{"compound": "orthorhombic SeBr2 (selenium dibromide)", "space_group": "Pbcn", "method": "r²SCAN+D4", "atomic volume [Å³ per atom]": 30.4}
{"compound": "hexagonal GaFe3As", "space_group": "P-6m2", "method": "r²SCAN", "atomic volume [Å³ per atom]": 13.9}
{"compound": "triclinic Fe5Mn2O12", "space_group": "P1", "method": "r²SCAN+U", "atomic volume [Å³ per atom]": 9.9}
{"compound": "Li3ZnAlS4", "space_group": "Pc", "method": "r²SCANh", "atomic volume [Å³ per atom]": 18.4}
{"compound": "orthorhombic Bi2BaF8", "space_group": "Imm2", "method": "GGA-PBE", "atomic volume [Å³ per atom]": 15.2}
{"compound": "rhombohedral TcCrFeMnO6", "space_group": "R3", "method": "r²SCAN+U", "atomic volume [Å³ per atom]": 10.5}
{"compound": "tetragonal Mo2CrO6", "space_group": "P4_2/mnm", "method": "GGA-PBE", "atomic volume [Å³ per atom]": 10.7}
{"compound": "tetragonal Rh3NiAs2", "space_group": "P-4m2", "method": "GGA-PBE", "atomic volume [Å³ per atom]": 14.2}
{"compound": "tetragonal Au4GdLi2", "space_group": "I4/mmm", "method": "r²SCAN", "atomic volume [Å³ per atom]": 18.4}
{"compound": "triclinic FeCdF6", "space_group": "P-1", "method": "r²SCAN+U", "atomic volume [Å³ per atom]": 13.4}
{"compound": "LiNbO3-type ReLiO3", "method": "r²SCAN", "atomic volume [Å³ per atom]": 10.0}
{"compound": "Na3Mn2O5", "space_group": "P-1", "method": "r²SCAN+U", "atomic volume [Å³ per atom]": 10.3}
{"compound": "tetragonal Ni2Sr2NaN3", "space_group": "I4/mmm", "method": "r²SCAN", "atomic volume [Å³ per atom]": 17.2}
{"compound": "rhombohedral Ti2CO2", "space_group": "R-3m", "method": "r²SCAN+rVV10", "atomic volume [Å³ per atom]": 11.0}
{"compound": "rhombohedral NiLiCl3", "space_group": "R3c", "method": "r²SCAN", "atomic volume [Å³ per atom]": 18.2}
{"compound": "cubic CaTiF6 (calcium hexafluorotitanate)", "space_group": "Fm-3m", "experiment": "CaTiF6 (R-3m): volume = 16.99 Å³/atom (diffraction)", "method": "r²SCAN+U", "atomic volume [Å³ per atom]": 17.5}